Computed values

SOGGA run on AgEuSeF in P4/nmm, No. 129, +3% uniaxial strain along [110], other dimensions held finished: density of states within about 0.2 eV of the Fermi level = 2.661 states/eV per atom, spin polarisation near the Fermi level = 98.63 %, largest spin moment on one atom = 6.593 μB, energy relative to the unstrained cell = 5.169 meV/atom, uniaxial stress, positive in tension = 3.103 GPa
r2SCAN+SOC run on Cs2ZrF6 (cesium hexafluorozirconate) in P-3m1, No. 164 finished: volume = 19.6 Å³/atom; vs observed: volume 19.81 Å³/atom (diffraction)